Calculated properties

the study of a defect (r2SCAN, against HSE06's band edges) run on CuInSnSe4 in I-4, interstitial Cd finished: mid-gap defect formation energy in the most favourable chemical-potential limit = 0.76 eV, formation energy of the interstitial with the Fermi level at midgap, referenced to the pure element = -0.43 eV
r2SCAN meta-GGA run on (01-1) Ni7Ta3 surface in P-1 (remark: on (01−1), next to Ni and Ta) finished: r2SCAN dissociative adsorption energy of CH4 (adjacent fragments) = -0.63 eV
r2SCAN meta-GGA run on O5Y2Zr in C2/c finished: mean atomic volume = 14 Å^3/atom
r2SCAN+rVV10 run on AuNb2Se6 in C2/m finished: mean atomic volume = 23 Å^3/atom
r2SCAN meta-GGA run on B20 MnSi in P213, (100) surface finished: surface energy σ = 1.9 J m⁻²
r2SCAN meta-GGA run on Li7Mg48NaO64Sc8 in I4/mmm finished: mean atomic volume = 9 Å^3/atom
an optimally tuned hybrid (PBE-based) run on Ag2CdGeS4 in Pmn2_1 finished: tuned percentage of short-range HF exchange = 26.5 %, spread of the Wannier function used for tuning = 2.19 Å²
HSE06+D3 run on CdZn4O5 in I-4 finished: net magnetic moment μ = 0.0 μ_B/atom
r2SCAN meta-GGA run on CoFe2Lu in R-3m finished: mean atomic volume = 15 Å^3/atom
HSE06 hybrid DFT run on PdS6Ta2 in C2/m finished: calculated band-gap energy = 0.3 eV; vs measured: PdS6Ta2 (C2/m): band gap 0.82 eV (nanostructure, 3 layers)
r2SCAN+U run on FeMg3O4 in Pm-3m finished: calculated direct band gap = 2.86 eV
HSE06 hybrid DFT run on AsIn12O28Sb3 in C2/m finished: mean atomic volume = 12 Å^3/atom